Formula & Symmetry & System & experiment & Method & Computed band gap [eV] \\
\hline
trigonal Be$_3$ZnCd$_2$Se$_3$Te$_3$(10-10) slab & P31m, No. 157 & 18.3 Å slab & - & HSE06 & 2.53 \\
tetragonal CsPbCl$_2$Br(101) slab & P4/mbm, No. 127 & 9.4 Å slab & bulk CsPbCl2Br (alloy, Pnma): band gap 2.88 eV & PBEsol & 3.00 \\